{"compound": "scandium aluminum antimonide ScAlSb₂", "space_group": "R3m", "system": "(112̄0) surface, 6.7 Å film", "method": "SCAN", "remark": "doubtful: the cell's symmetry or starting geometry may have kept it from a lower structure", "electron affinity [eV]": 4.41}
{"compound": "CaMg2", "space_group": "P63/mmc", "system": "(10-10) surface, 10.8 Å film", "method": "PBE", "remark": "doubtful: it includes the strain energy of another functional's geometry", "surface energy [J/m²]": 0.65}
{"compound": "Ca3NP", "space_group": "Pm-3m", "method": "r2SCAN+rVV10", "bulk modulus [GPa]": 67}
{"compound": "ordered Si₂.₅Ge₀.₅C₂", "space_group": "Cm", "system": "neutral vacant Si site (site 5 of 5), 30-atom cell", "method": "LDA", "density of states within about 0.4 eV of the Fermi level [states/eV per atom]": 0.016}
{"compound": "hafnium tin sulfide HfSn₄S₁₀", "space_group": "C2/m", "method": "MACE-MPA-0+D3(BJ) (machine-learned potential)", "volume [Å³ per atom]": 22.1}
{"compound": "TaV4Mo", "space_group": "F-43m", "system": "neutral V-on-Ta antisite, 24-atom cell, from the pure elements", "method": "SevenNet-0 (machine-learned potential)", "formation energy [eV]": 0.97}
{"compound": "Ti-Nb-Ru-Al compound TiNbRu₄Al₂", "space_group": "R3̄m", "system": "(112̄0) surface, 8.6 Å film", "method": "PBEsol", "surface energy [J/m²]": 2.71}
{"compound": "rock-salt SrS", "space_group": "Fm-3m", "system": "(110) surface, 8.5 Å film", "method": "SCAN", "remark": "doubtful: it includes the strain energy of another functional's geometry", "surface energy [J/m²]": 0.92}
{"compound": "Co-Ru compound Co₃Ru", "space_group": "P6₃/mmc", "system": "(0001) surface, 6.0 Å film", "method": "PBEsol", "spin polarisation near the Fermi level [%]": 20.87, "largest spin moment on one atom [μB]": 1.275}
{"compound": "As", "space_group": "Cmce", "method": "PBE+D3(BJ)", "density of states within about 0.2 eV of the Fermi level [states/eV per atom]": 0.077}
{"compound": "Al2SeS", "system": "Bi substituting for S in a sheet, 1 in 8", "method": "LDA", "remark": "doubtful", "ionization potential [eV]": 5.56}
{"compound": "L12 PdCu₃", "space_group": "Pm3̄m", "method": "PBE", "volume [Å³ per atom]": 12.8, "experimental value": "volume = 12.56 Å³/atom (diffraction)"}
{"compound": "Pb4Te2SSe", "space_group": "Pmmm", "method": "PBEsol", "formation energy [eV per atom]": -0.40}
{"compound": "zuktamrurite (FeP₂)", "method": "r²SCAN", "formation energy [eV per atom]": -0.43, "experimental value": "formation enthalpy = -46 kcal/mol (298 K)"}
{"compound": "GeSc2Se2Te2", "space_group": "Imm2", "system": "(010) surface, 8.5 Å film", "method": "r²SCAN", "remark": "doubtful: it includes the strain energy of another functional's geometry", "surface energy [J/m²]": 0.31}
{"compound": "indium gallium aluminum arsenide InGaAl₁₀As₁₂", "space_group": "Amm2", "method": "PBEsol", "bulk modulus [GPa]": 71}